First-principles data

hexagonal ordered W0.5Mo0.5Te2 [P-6m2, #187], substitutional selenium on the tellurium site (SeTe) (next to 3 Mo), sublattice concentration 1/16
functional: LDA
computed widest gap near the Fermi level: 0.680 eV
computed gap between filled and empty levels: 0.680 eV

hexagonal ordered InSe0.5S0.5 [P-6m2, #187]
functional: HSE
computed widest gap near the Fermi level: 1.389 eV
computed gap between filled and empty levels: 1.389 eV

Si6CN7 [P1], middle pair
functional: GGA-PBEsol
computed widest gap near the Fermi level: 2.932 eV
computed gap between filled and empty levels: 0.225 eV

monoclinic Na2LiN3C3O3 [Cm, #8], substitutional phosphorus on the nitrogen site (PN) (site 1 of 2), sublattice concentration 1/9
functional: GGA-PBE
computed widest gap near the Fermi level: 3.719 eV
computed gap between filled and empty levels: 3.719 eV

rhombohedral ordered In0.5GaAl0.5O3 [R3, #146]
functional: PBE+D3
computed widest gap near the Fermi level: 2.658 eV
computed gap between filled and empty levels: 2.658 eV

monoclinic ordered Sn0.5Si0.5O2 [P2, #3], substitutional nitrogen on the oxygen site (NO) (site 2 of 6), doped with 4.17% nitrogen
functional: revPBE
computed widest gap near the Fermi level: 1.795 eV
computed gap between filled and empty levels: 0.442 eV

monoclinic ordered Ga0.25Al0.75N [Pm, #6], substitutional scandium on the aluminum site (ScAl) (site 2 of 3), doped with 16.7% scandium
functional: GLLB-SC
computed widest gap near the Fermi level: 5.460 eV
computed gap between filled and empty levels: 5.460 eV
lab value: Ga0.25Al0.75N (alloy, wurtzite, P63mc): band gap = 5.25 eV (film, 300 K, deep-UV photoluminescence)

monoclinic ordered K0.2Na0.8Cl [C2/m, #12]
functional: LDA
computed widest gap near the Fermi level: 4.690 eV
computed gap between filled and empty levels: 4.690 eV

rhombohedral YGaO3 [R32, #155], neutral gallium vacancy (VGa), 40-atom simulation cell
functional: HSE
computed widest gap near the Fermi level: 4.206 eV
computed gap between filled and empty levels: 0.418 eV
net spin moment of the cell: 3 μB
largest spin moment on one atom: 0.473 μB

Al2AsSb [C222], neutral Sb-on-As antisite (site 2 of 2), 24-atom cell
functional: r²SCAN
computed widest gap near the Fermi level: 1.313 eV
computed gap between filled and empty levels: 1.313 eV

Si5C3Ge2 [C2], neutral C-on-Ge antisite, 30-atom cell
functional: GGA-PBE
computed widest gap near the Fermi level: 0.520 eV
computed gap between filled and empty levels: 0.520 eV

SnGeO4 [Cmmm], neutral O vacancy (next to 1 Ge and 2 Sn), 24-atom cell
functional: GGA-PBEsol
remark: doubtful
computed widest gap near the Fermi level: 1.418 eV